Calculated properties

Task: estimate the HSE06 result for CdPtF4 (space group I4/mcm).
Answer: calculated band-gap energy 2.98 eV

Q: What does HSE06 give for SrCuScSe3 (space group Cmcm)?
A: The calculated band-gap energy is 1.52 eV.

Task: estimate the r2SCAN result for ThSO4F2 (space group #15).
Answer: calculated band-gap energy 5.71 eV

Task: estimate the HSE06 result for Co5Se4I2 (space group #164).
Answer: calculated band-gap energy 0.00 eV

Task: estimate the HSE06 result for Ag2SO4 (space group #70).
Answer: calculated band-gap energy 3.12 eV
Experimentally, it has an optical gap of 3.86 eV (at room temperature, by diffuse reflectance, on a polycrystalline sample).

Task: estimate the HSE06 result for the tin germanide SnGe9 (space group #82).
Answer: calculated band-gap energy 0.50 eV
When Ge0.9Sn0.1 (alloy, Fd-3m) is measured, the smallest direct gap is 0.53 eV (film, 59 nm, 82 K, photovoltage spectroscopy).

Q: What does r2SCAN give for intermetallic Sc7Pt3 (space group #186)?
A: The calculated band-gap energy is 0.00 eV.

Task: estimate the HSE06 result for the potassium sodium oxide KNaO (space group #70).
Answer: calculated band-gap energy 3.21 eV

Task: estimate the r2SCAN result for the strontium calcium nitride Sr2Ca3N6 (space group #12) (NSP calculation).
Answer: calculated band-gap energy 0.00 eV

Q: What does r2SCAN give for Ir2AsPS2 (space group #4)?
A: The calculated band-gap energy is 1.92 eV.

Q: What does HSE06 give for the bismuth manganese selenide Bi2Mn2Se5 (space group #164)?
A: The calculated band-gap energy is 1.55 eV.

Q: What does r2SCAN give for LiB2O3 (space group #2)?
A: The calculated band-gap energy is 2.79 eV.

Q: What does DD-r2SCANH with spin-orbit coupling give for Y2NCl3 (space group Ibam)?
A: The calculated band-gap energy is 5.93 eV.

Task: estimate the HSE06 result for intermetallic Na2BaCdBi2 (space group #26).
Answer: calculated band-gap energy 0.00 eV

Q: What does r2SCAN+rVV10 give for the barium bismuth nitride Ba3BiN (space group #221)?
A: The calculated band-gap energy is 0.07 eV.

Task: estimate the DD-r2SCANH with spin-orbit coupling result for intermetallic RbCaBi (space group #129).
Answer: calculated band-gap energy 1.70 eV

Task: estimate the r2SCAN result for the potassium rhodium sulfide KRh2S2 (space group #139).
Answer: calculated band-gap energy 0.00 eV

Task: estimate the r2SCAN+D3 result for Cu3PS4 (space group #31).
Answer: calculated band-gap energy 1.42 eV

Q: What does HSE06 give for the cadmium arsenide Cd3As2 (space group #224)?
A: The calculated band-gap energy is 0.00 eV.
Measurements on Cd3As2 (I41/acd) find an optical gap of 0.2 eV (5 K, infrared reflectivity).

Q: What does r2SCAN+rVV10 give for the magnesium bismuth antimonide Mg6BiSb3 (space group #156)?
A: The calculated band-gap energy is 0.50 eV.
In the lab, Mg3Sb1.5Bi0.5 (alloy, trigonal La2O3-type, P-3m1) shows a band gap of 0.28 eV (300 K, FTIR spectroscopy with Kramers-Kronig analysis).

Q: What does HSE06 give for SrLu2BeO5 (space group I4/mcm)?
A: The calculated band-gap energy is 6.19 eV.

Q: What does HSE06 give for CaCdO4H4 (space group #6)?
A: The calculated band-gap energy is 4.54 eV.

Task: estimate the HSE06 result for LiMgN (space group P42/mmc).
Answer: calculated band-gap energy 3.52 eV
Experimentally, LiMgN (alloy, Fm-3m) has a band gap of 3.2 eV (photoacoustic spectroscopy).

Task: estimate the DD-RSH-CAM with spin-orbit coupling result for the rubidium sodium indium telluride RbNaIn2Te4 (space group #97).
Answer: calculated band-gap energy 1.82 eV